Calculated properties

When Ag3Ca3AsP2 (P-62m, No. 189) is calculated with r2SCAN+D3(BJ), the formation energy is -0.91 eV per atom.

When a (001)-oriented surface of SrI2 (Pnma, No. 62) (12.8 Å thick) is calculated with PBE, the ionization potential is 6.78 eV.

We ran WC on a (001)-oriented surface of gamma-AlLiO2 (9.4 Å thick) and found that its electron affinity is 2.61 eV.

We ran PET-OMat-S (machine-learned potential) on a (100)-oriented surface of MgTe3 (P-42_1m, No. 113) (3.9 Å thick) and found that its surface energy is 0.20 J/m².

When Sn substituting for Mn in MnAlO3 (P-1) (1 in 6) is calculated with PBE, the net spin moment of the cell is 5 μB and the largest spin moment on one atom is 3.720 μB.

We ran r2SCAN on MgCd3O4 (Pm-3m) and found that its volume is 12.5 Å³ per atom.

We ran PBEsol on a niobium-on-vanadium substitution (site 7 of 7) in Al4V7TiC4 (Pm, No. 6) (Nb doping level: 14.3%) and found that its density of states within about 0.4 eV of the Fermi level is 0.517 states/eV per atom.

We ran PBEsol on a (11-20)-oriented surface of CuCo (P-6m2, No. 187) (7.4 Å thick) and found that its surface energy is 2.33 J/m².

We ran EAM (force field) on FeNi (R-3m, No. 166) and found that its volume is 10.6 Å³ per atom. Experimentally, FeNi (P4/mmm) has a volume of 11.49 Å³/atom (diffraction).

When a slab model of the (100) surface of SnGa (around 11 angstroms thick, outermost tin swapped out for silicon) is calculated with PW91, the work function is 4.40 eV.

When Ge2N2O (Cmc2_1, No. 36) is calculated with B3LYP+D3(BJ), the calculated band gap is 4.32 eV.

When a neutral La vacancy in La2O3 (C2/m) (under -2.4% of biaxial strain in the (10-10) plane, 30-atom cell) is calculated with PBEsol, the net spin moment of the cell is 3 μB and the largest spin moment on one atom is 0.301 μB.

We ran PBE on a (001)-oriented surface of ZnP2O6 (C2/c, No. 15) (9.5 Å thick) and found that its electron affinity is 4.83 eV.

We ran r2SCAN+D3(BJ)-ATM+SOC on Hf4N3 (I4/mmm, No. 139) and found that its density of states within about 0.4 eV of the Fermi level is 0.417 states/eV per atom.

We ran PBE+D3(BJ) on a sheet of MoReS2Te2 (Cm) (2 layers) and found that its cleavage energy is 0.66 J/m².

When a (001)-oriented surface of WCoP (Pnma, No. 62) (6.7 Å thick) is calculated with PBEsol, the work function is 4.34 eV.

When a neutral cadmium-on-zinc antisite in ZnCd3Te4 (Amm2, No. 38) (32-atom supercell) is calculated with r2SCAN, the mean outward shift of the defect site's first shell of neighbours is 0.147 Å and the largest shift of a host atom is 0.162 Å.

When the neutral tungsten self-interstitial in ReMo2WS8 (Pmm2, No. 25) (24 atoms per supercell, pure elements as reference) is calculated with PET-OMat-S (machine-learned potential) (remark: doubtful: it includes the strain energy of another functional's geometry), the formation energy is 3.99 eV.

When the (010) surface of CoCuSi2 (Pmc21) (5.6 Å film) is calculated with MACE-MPA-0 (machine-learned potential), the surface energy is 1.39 J/m².

We ran HSE06@PBE on a (0001)-oriented surface of lonsdaleite Si (film thickness: 6.3 Å, termination: H) and found that its calculated smallest direct gap is 2.488 eV. Measurements on bulk Si (phase not stated) find a smallest direct gap of 3.4 eV (4 K).

We ran LDA on a (11-20)-oriented surface of ZnSiSb2 (P3m1, No. 156) (8.6 Å thick) and found that its surface energy is 0.55 J/m².

When a (010)-oriented surface of Ge2STe (Cm, No. 8) (8.0 Å thick) is calculated with HSE06@PBE, the calculated band gap is 1.19 eV.

When a freestanding sheet of BiSbS3 (R3m, No. 160) (N = 2 layers) is calculated with r2SCAN+D3(BJ) (remark: doubtful), the electron affinity is 5.11 eV.

When a (100)-oriented surface of NbTaHfC3 (Imm2, No. 44) (9.5 Å thick) is calculated with r2SCAN, the work function is 3.72 eV.

We ran PBEsol on a (001)-oriented surface of HfGeO4 (I4_1/a, No. 88) (10.5 Å thick) and found that its ionization potential is 7.57 eV.

When NiTi5BSi2 (Amm2, No. 38) is calculated with PBEsol, the lattice constant a is 3.324 Å, the lattice constant b is 11.27 Å, the lattice constant c is 6.477 Å, the density is 4.995 g/cm³, the mean distance to the nearest neighbour is 2.377 Å and the mean distance from Si to its 9 nearest neighbours is 2.571 Å.

We ran r2SCAN on a zinc-on-aluminum substitution in AlInPAs (R3m, No. 160) (sublattice concentration 1/7) and found that its lattice constant a is 4.085 Å, its lattice constant c is 20.09 Å, its mean distance from the doped site to its 4 nearest neighbours is 2.450 Å and its change in volume per atom is -0.151 %.

We ran r2SCAN on the (100) surface of Co2AgCu4 (C2/m) (5.3 Å film) and found that its net magnetic moment is 0.57 μB per atom.

When the (11-20) surface of KNaF2 (R-3m) (3.5 Å film) is calculated with PBEsol, the surface energy is 0.37 J/m².

We ran vdW-DF-cx on a neutral vacant niobium site in MoNbS4 (R3m, No. 160) (24-atom supercell) and found that its density of states within about 0.4 eV of the Fermi level is 0.281 states/eV per atom.

When a neutral germanium-on-tin antisite in SnGeSe4 (P2/m, No. 10) (biaxially strained by +1.5% in the (100) plane ({0001} in hexagonal notation), cell of 24 atoms, elemental reference states) is calculated with PET-OMat-S (machine-learned potential) (remark: doubtful: it includes the strain energy of another functional's geometry), the formation energy is 0.54 eV.

When SnGeSi8C10 (C222, No. 21) is calculated with PBE, the formation energy is -0.06 eV per atom.